Crystal, Symmetry, Method, Result, experiment
Y3S4, "C2/m, #12", r2SCAN+rVV10, bulk elastic modulus 78 GPa, -
Mg3SrSiN4, "I41/a, #88", r2SCANh, V/N 12.4 Å3/atom, "volume 12.40 Å³/atom (293 K, diffraction)"